Calculated properties

Within PBEsol+DMFT, Hf6NiAl2 (space group P-62m, #189) is found to have a maximum long-time d-shell magnetic moment in the paramagnetic phase of 0.031 Bohr magnetons, a largest equal-time local magnetic moment of any d shell of 1.065 Bohr magnetons and a mass enhancement factor of 1.012. TaWMo2N4 (space group P-3m1, #164) (at a pressure of 3 GPa) was studied in SevenNet-0 (machine-learned potential), where its volume per atom equals 10 Å^3/atom. Within PBEsol, In2AlGaSe6 (space group P1, #1) is found to have a formation energy per atom of -0.6 eV per atom. Within BLYP, zincite (ZnO) is found to have a volume per atom of 13 Å^3/atom. In experiments on it, the volume is 11.80 Å³/atom (diffraction). V3Mo5 (space group P4/mmm, #123) was studied in PET-OMat-S (machine-learned potential), where its lowest zone-centre optic mode frequency (negative when imaginary) equals 65.21 1/cm. Within r²SCAN+D3(BJ)+SOC, Mg5S3SeTe (space group Imm2, #44) ([100], [010] shear strain component = +2.25%) is found to have a strain energy of 0.475 meV atom⁻¹ and a shear stress σ_s of 0.271 GPa. Within PBEsol, Mg3Y6Cu2Ni (space group Cmmm, #65) (under biaxial strain of -0.5% in the (010) plane) is found to have a N(E) within ~0.4 eV of E_F of 0.847 states/eV per atom, a strain energy of 0.324 meV atom⁻¹ and a mean biaxial stress (tension positive) of -0.402 GPa. Within r2SCAN, Ti4RhPd (space group P4/mmm, #123) is found to have an e-ph resistivity at 300 K (I ∥ ab) of 18.71 micro-ohm cm, a phonon resistivity ρ_ph parallel to c at T = 300 K of 39.12 micro-ohm cm, an electron-phonon coupling parameter of 0.310 and an electronic mean free path at T = 300 K of 6.664 nm. Within HSE06, Be2STe (space group I-42d, #122) (under biaxial strain of +3.6% in the (001) plane) is found to have a computed electronic band gap of 2.6 eV. Sr3ZnIn2 (space group P4/mmm, #123) was studied in r2SCAN, where its density equals 4.815 g/cm3, its average nearest-neighbor distance equals 3.446 angstrom, its lattice parameter along the a axis equals 3.912 angstrom, its cell parameter along the c axis equals 12.57 angstrom and its mean distance between the zinc site and the 14 closest atoms equals 3.635 angstrom. Within PET-OMat-S (machine-learned potential), NbIr2 (space group I4/mmm) is found to have a lowest zone-centre optic mode frequency (negative when imaginary) of 55.44 1/cm. Within r2SCAN, Mg3CdO4 (space group P4/mmm) is found to have a formation energy per atom of -2.5 eV per atom. Within HSE06, ZrSiC2 (space group P6_3mc, #186) (under biaxial strain of -0.75% in the (0001) plane) is found to have a computed electronic band gap of 1.5 eV. CsRbLi2Se2 (space group P4mm) was studied in SG4, where its C13 equals 12.69 GPa, its C33 equals 25.87 GPa, its C44 equals 10.00 GPa, its Hill-averaged Poisson ratio equals 0.234, its speed of sound (longitudinal, polycrystalline) equals 3.037 km/s and its transverse sound velocity v_t of the polycrystalline aggregate equals 1.790 km/s. MgZn4Se5 (space group I-4m2) was studied in r2SCAN, where its static dielectric constant ε_0 equals 9. Within PBEsol, Sc2NiGa3 (space group P3m1, #156) (remark: without LO-TO splitting) is found to have a top zone-centre optical mode of 257 1/cm. Within r2SCAN, La4PdPtSi6 (space group C2, #5) is found to have a mean Pd–neighbor distance (3 nearest neighbors) of 2.466 angstrom and a mean Pt–neighbor distance (3 nearest neighbors) of 2.436 angstrom. Within HSE06, BaSrCuGa (space group R3m, #160) is found to have a computed electronic band gap of 0.0 eV. Within HSE06, MgCd4Te5 (space group I-4m2, #119) (under biaxial strain of -3% in the (001) plane) (remark: without LO-TO splitting) is found to have a top zone-centre optical mode of 284 1/cm. Within r2SCAN, rock-salt MgSe (space group Fm-3m) (-1.5% uniaxial strain along [111]) is found to have a strain energy of 1.690 meV atom⁻¹ and an applied uniaxial stress (σ > 0 for tension) of -1.759 GPa. YVO4 (space group I41/amd) was studied in PET-MAD-S 1.6 (machine-learned potential), where its orientation-averaged phonon thermal conductivity at 300 K equals 9.105 W/m-K, its lattice thermal conductivity κ_⊥ (normal to c) at 300 K equals 7.381 W/m-K, its phonon thermal conductivity along the c-axis at 300 K equals 12.55 W/m-K and its mean phonon thermal conductivity κ_ph at 300 K, excluding phonon-isotope scattering equals 9.119 W/m-K. Experiment gives it a thermal conductivity of 9.5 W/(m K) (single crystal, along c, undoped, approximate literature average) and a thermal conductivity of 8.9 W/(m K) (in the basal plane, 295 K, quasi-one-dimensional flash method). AlVPd2 (space group P4/mmm, #123) was studied in PET-OMAD-S (machine-learned potential), where its formation energy per atom equals -0.5 eV per atom. Within PBEsol, Be5CdTe6 (space group P31m, #157) is found to have an elastic Debye temperature θ_D of 285.6 K. Na2InPS4 (space group I-42m) was studied in DD-r²SCANH, where its computed smallest direct gap equals 3.759 eV. AuSbAs (space group P3m1, #156) was studied in r²SCAN+SOC, where its N(E) within ~0.2 eV of E_F equals 0.432 states/eV per atom and its Fermi-surface average of v_F equals 9.801 10⁵ m/s. Within PBEsol, Rb4H4TeSSe2 (space group Cm, #8) is found to have a transverse sound velocity v_t of the polycrystalline aggregate of 1.183 km/s and an elastic Debye temperature θ_D of 128.9 K. ZrRh3 (space group R-3m, #166) was studied in HSE06, where its N(E) within ~0.4 eV of E_F equals 0.569 states/eV per atom and its highest Γ-point phonon frequency of the simulation cell equals 235.4 1/cm. Within r2SCAN, NbTi3 (space group I4/mmm) is found to have a density of 5.604 g/cm3, an average nearest-neighbor distance of 2.827 angstrom, a lattice parameter along the a axis of 3.998 angstrom, a cell parameter along the c axis of 8.769 angstrom and a mean distance between the titanium site and the 12 closest atoms of 2.920 angstrom. ZnCrF6 (space group R-3, #148) was studied in HISS, where its highest spin moment of any atom equals 1.730 Bohr magnetons. Within PBEsol, OsCu5 (space group Cmmm, #65) (remark: without LO-TO splitting) is found to have a top zone-centre optical mode of 250 1/cm. MgRhCuGa (space group Pmmm, #47) was studied in HSE06 (remark: doubtful: it relaxed to a cell whose proportions differ from the given one's by over 8%), where its lowest zone-centre optic mode frequency (negative when imaginary) equals 68.62 1/cm. Within HSE12, RbPBr6 (space group C2/m) is found to have a volume per atom of 37 Å^3/atom.